Computed values

GGA-PBEsol predicts that orthorhombic SrPbO3 in Pnma has an a of 6.018 Å, a cell parameter along the b axis of 8.335 Å and a lattice parameter c of 5.858 Å. Experimentally, it has a = 5.955 Å (298 K, powder XRD, on the paper's own axes).
MS2 gives half-Heusler ZrNiSn a formation enthalpy of -0.69 eV/atom.
revTPSS gives vacancy-ordered double perovskite Cs$_2$TeBr$_6$ a V/N of 38.8 Å³ per atom. Experimentally, it has a volume of 35.71 Å³/atom (diffraction).
CAM-B3LYP predicts that cubic perovskite BaZrO$_3$ (structure relaxed at the r²SCAN level) has a calculated direct gap E$_g$^dir of 8.15 eV. In the lab, BaZrO3 (Pm-3m) shows a smallest direct gap of 4.86 eV (cubic perovskite, UV-visible transmittance).
GGA-PBEsol predicts that MnV$_2$O$_4$ in Fd$\bar{3}$m has a spin magnetic moment μ$_S$ on the manganese atom of 3.56 Bohr magnetons and a spin magnetic moment μ$_S$ on the vanadium atom of 1.23 Bohr magnetons. In experiments on it, the ordered moment is 4.2 μB (for Mn, roughly, at 5 K, by neutron diffraction, on a powder) and the ordered moment is 1.3 μB (for V, roughly, at 5 K, by neutron diffraction, on a powder).
r2SCAN meta-GGA predicts that aragonite (CaCO$_3$) has a V/N of 11.2 Å³ per atom. As measured, it has a volume of 11.35 Å³/atom (diffraction).
CAM-B3LYP gives cubic AlAs (structure relaxed at the r²SCAN level) a calculated direct gap E$_g$^dir of 5.41 eV. Experimentally, it has a smallest direct gap of 2.95 eV (zincblende, 300 K).
revPBE gives Heusler Ni$_2$ZrSn an a of 6.351 Å. Measurements on it find a = 6.27 Å (MnCu2Al type (Heusler), X-ray powder diffraction).
PBE0 predicts that Ba$_5$In$_4$Te$_4$S$_7$ in Imm2 has a V/N of 32.2 Å³ per atom. In experiments on it, the volume is 31.43 Å³/atom (293 K, diffraction).
vdW-DF3-opt2 predicts that C14 Laves phase NbFe2 in P63/mmc has a magnetic moment of 0.14 μ_B/atom.
evGW0 predicts that 3C-GaP (structure relaxed at the r²SCAN level) has a calculated bandgap of 2.48 eV. In experiments on it, the band gap is 2.25 eV (zincblende, 300 K).
r²SCAN0 predicts that Co$_3$S$_4$ in Fd$\bar{3}$m has a calculated direct gap E$_g$^dir of 3.37 eV.
GGA-PBE gives Ba$_3$ThSe$_7$ in Imm2 an a of 5.869 Å, a cell parameter along the b axis of 12.597 Å and a lattice parameter c of 9.619 Å.
BEEF-vdW gives UAs$_2$ in P4/nmm a V/N of 22.1 Å³ per atom. In the lab, UAs2 (P4/nmm) shows a volume of 21.15 Å³/atom (diffraction).
HSE06 hybrid DFT gives B20 CoSi in P213 an elastic constant C$_{33}$ of 342 GPa, an elastic constant C$_{44}$ of 122 GPa and an elastic constant C$_{66}$ of 122 GPa. In the lab, CoSi (P213) shows a C44 of 115.9 GPa (single crystal, 300 K).
B3LYP predicts that rutile ZnF$_2$ in P4$_2$/mnm has a calculated bandgap of 6.19 eV. Experimentally, it has a band gap of 7.0 eV.